Crystal	Space group	System	measured	Functional	Remark	Result
HgCoV3O10	C2/m	-	-	PBE+U	-	ΔH<sub>f</sub> -1.86 eV atom⁻¹
hexagonal Zr<sub>2</sub>VC	P6<sub>3</sub>/mmc	-	-	PET-OMat-S (machine-learned potential)	without LO-TO splitting	maximum zone-center phonon frequency (no LO-TO splitting) 532 cm^-1
orthorhombic TiSiCSn	Pmm2	-	-	vdW-DF-cx	-	DOS near E<sub>F</sub> (about ±0.2 eV) 0.755 states/eV per atom; mean Fermi velocity ⟨v<sub>F</sub>⟩ 2.431 10⁵ m/s; DOS spin polarization near E<sub>F</sub> 5.63 %; highest spin moment of any atom 0.872 Bohr magnetons
orthorhombic Ag<sub>5</sub>NiSn<sub>2</sub>	Pmm2	-	-	PET-OMat-S (machine-learned potential)	-	ΔH<sub>f</sub> 0.02 eV atom⁻¹
tetragonal Pb<sub>2</sub>SSe	P4/mmm	under uniaxial strain of +1% in the [001] direction	-	PBEsol	-	lattice constant a 4.245 angstrom; lattice constant c 6.064 angstrom; crystal density 7.985 g/cm^3; mean nearest-neighbor separation 3.002 angstrom; shortest S nearest-neighbour distance 3.002 angstrom; longest S–neighbour distance in the first coordination sphere 3.032 angstrom
zinc-blende aluminium antimonide	-	+1% strain along [111], no Poisson relaxation	unstrained AlSb (zincblende, F-43m): electron mass = 0.39 m_e	PBE+D3	doubtful: the k-points may have missed a band edge, or a crossing of bands	electron effective mass 0.17 m_0
NaTl-type LiCd	Fd-3m	-	-	rVV10	-	atomic volume 19.3 Å^3/atom
tetragonal Ti<sub>2</sub>CO<sub>2</sub>	I-4m2	under 8 GPa	-	MACE-MPA-0 (machine-learned potential)	-	atomic volume 11.6 Å^3/atom
orthorhombic Mn<sub>2</sub>FeNi<sub>5</sub>	Pmmm	-	-	PBEsol	-	crystal density 8.835 g/cm^3; mean nearest-neighbor separation 2.474 angstrom; lattice constant a 3.499 angstrom; cell parameter along the b axis 3.510 angstrom; lattice constant c 7.028 angstrom; average of the 12 shortest interatomic distances from the Fe site 2.485 angstrom
tetragonal Mn<sub>3</sub>Sn	I4/mmm	-	Mn3Sn (hexagonal, AB-stacked breathing kagome, P63/mmc): ordered moment = 3 μB (for Mn, neutron diffraction)	MS2	-	DOS near E<sub>F</sub> (about ±0.2 eV) 0.492 states/eV per atom; mean Fermi velocity ⟨v<sub>F</sub>⟩ 3.357 10⁵ m/s; DOS spin polarization near E<sub>F</sub> -69.69 %; highest spin moment of any atom 3.406 Bohr magnetons
In2GeSiO7	Cm	-	-	LDA	doubtful	hole conductivity effective mass (directional harmonic mean) 2.383 m_0
orthorhombic Ag<sub>3</sub>Cu<sub>3</sub>SnSb	Pmm2	(001) biaxial strain, ε = +2%	-	PBEsol	-	atomic volume 16.6 Å^3/atom
Ge<sub>2</sub>WCrTe<sub>6</sub>	-	2D slab	-	PW91	-	work function φ 4.54 eV
hexagonal diplatinum silicide	P6<sub>3</sub>/mmc	-	Pt2Si (α, ZrH2 type, I4/mmm): density = 15.196 g/cm³ (at 34 at.% Si, X-ray density)	PBEsol	-	crystal density 15.90 g/cm^3; mean nearest-neighbor separation 2.495 angstrom; lattice constant a 4.058 angstrom; lattice constant c 6.124 angstrom; mean first-shell distance ⟨R⟩ for the Pt site 2.786 angstrom
rhombohedral AuAsSSe	R3m	under 3 GPa	-	LDA	-	theoretical E<sub>g</sub>^dir 1.352 eV
trigonal InAl<sub>3</sub>P<sub>4</sub>	P3m1	(11-20) biaxial strain, ε = +2%	-	PBE	-	lattice constant a 4.011 angstrom; lattice constant c 13.30 angstrom; crystal density 2.911 g/cm^3; mean nearest-neighbor separation 2.433 angstrom; shortest P nearest-neighbour distance 2.412 angstrom; longest P–neighbour distance in the first coordination sphere 2.612 angstrom